According to DFT (r2SCAN), cubic Sr10Al2ClF25 (space group Fd-3m) (remark: without LO-TO splitting) has an ω_max(Γ) of 693 cm⁻¹.
At the DFT (r2SCAN) level, cubic Mg6HfO8 (space group Fm-3m) (remark: without LO-TO splitting) shows an ω_max(Γ) of 698 cm⁻¹.
According to r2SCAN+rVV10, orthorhombic CsCu2I3 (space group Cmcm) (remark: without LO-TO splitting) has an ω_max(Γ) of 157 cm⁻¹.
At the DFT (r2SCAN) level, zincblende MgS (remark: without LO-TO splitting) shows an ω_max(Γ) of 336 cm⁻¹. Measurements on MgS (Fm-3m) find a highest zone-centre phonon of 240 cm⁻¹ (infrared spectroscopy).
According to DFT (r2SCAN), tetragonal BeIn2Se4 (space group I-42m) (remark: without LO-TO splitting) has an ω_max(Γ) of 474 cm⁻¹.
At the r2SCAN+rVV10 level, hexagonal KLiBeF4 (space group P6_3) (remark: without LO-TO splitting) shows an ω_max(Γ) of 879 cm⁻¹.
According to r2SCAN+rVV10, trigonal SnGe2Te3 (space group P3m1) (remark: without LO-TO splitting) has an ω_max(Γ) of 173 cm⁻¹.
At the DFT (r2SCAN) level, Sr2WO5 (space group Pna21) (remark: without LO-TO splitting) shows an ω_max(Γ) of 869 cm⁻¹.
According to DFT (r2SCAN), TlAgZrTe3 (space group Cmc21) (remark: without LO-TO splitting) has an ω_max(Γ) of 193 cm⁻¹.
At the r2SCAN+rVV10 level, orthorhombic Ta2O4ICl (space group Amm2) (remark: without LO-TO splitting) shows an ω_max(Γ) of 842 cm⁻¹.
At the r2SCAN+rVV10 level, TlNdTe2 (space group R-3m) (remark: without LO-TO splitting) shows an ω_max(Γ) of 141 cm⁻¹.
According to DFT (r2SCAN), α-LiNH2 (space group I-4) (remark: without LO-TO splitting) has an ω_max(Γ) of 3508 cm⁻¹. When it is measured, the highest zone-centre phonon is 3324 cm⁻¹ (tetragonal lithium amide, powder, Raman microscopy).